First-principles data

crystal  space group  case  measured  method  mean atomic volume [Å3/atom]
barium titanium oxide Ba4Ti3O10  Fmm2  -  -  r2SCAN  14.0
osmium antimonide OsSb4  C2/m  -  -  r2SCAN  26.7
cubic perovskite SrCrO3  Pm-3m  -  -  r2SCAN  11.1
Ti3Pd4 intermetallic  R-3  -  -  r2SCAN  15.5
beta-GaS  -  -  volume = 21.57 Å³/atom (diffraction)  r2SCAN+rVV10  21.6
YB  R-3m  -  -  r2SCAN+rVV10  17.1
Ca3Zn intermetallic  Cmcm  -  -  r2SCAN  34.3
AgCuCdSnS4  I-4  -  -  r2SCAN  22.8
Li2FeSiS4  Pmn2_1  -  -  r2SCAN  19.4
Pu2ZnGa3 intermetallic  P6_3/mmc  -  -  r2SCAN  19.3
sodium zirconium sulfide Na2ZrS3  C2/m  -  -  r2SCAN  21.0
Mg3Cr2Si3O12 garnet  -  -  volume = 9.86 Å³/atom (diffraction)  r2SCAN  9.8
In2MoO6  P42/mnm  -  -  HSE06  12.2
Ba3Sn2 intermetallic  P4/mbm  -  -  r2SCAN  43.2
Ga4GeAs2Te  I-42m  -  -  r2SCAN+rVV10  24.3
Ag2InGaSe4  I-4  -  -  r2SCAN+rVV10  26.0
cubic BaFeO3  -  -  BaFeO3 (R3m): volume = 13.08 Å³/atom (293 K, diffraction)  r2SCAN  12.2
potassium manganese bromide K4MnBr6  R-3c  -  -  r2SCAN  32.7
zirconium iron silicide ZrFe3Si2  C2/m  spin polarisation off  -  r2SCAN  12.8
La3SbSe2  Immm  -  -  r2SCAN  30.8
thallium molybdenum sulfide TlMo3S3  P6_3/m  -  -  r2SCAN+rVV10  20.5
Ag2HgSiS4  I-42m  -  -  r2SCAN+rVV10  22.1
niobium nickel phosphide NbNiP  Pnma  -  -  r2SCAN+rVV10  12.8
copper tantalum oxide CuTaO3  C2/m  -  -  HSE06  14.1
strontium rhodium nitride Sr3RhN3  P6_3/m  -  -  r2SCAN  19.3
copper titanium telluride Cu4TiTe4  P-43m  -  -  r2SCAN  23.8
G-type Ce2Si2O7  -  -  volume = 14.09 Å³/atom (298 K, diffraction)  r2SCAN  14.1
ScCoRu intermetallic  Imma  -  -  r2SCAN  15.1
Sc3Ni2Zn3  Cmcm  -  -  r2SCAN  16.5
DyZnAsO  P4/nmm  -  -  r2SCAN  17.1
indium gallium antimonide InGa4Sb5  Imm2  -  -  r2SCAN  30.0
La4Fe3IrSi4  P-4m2  -  -  r2SCAN  20.6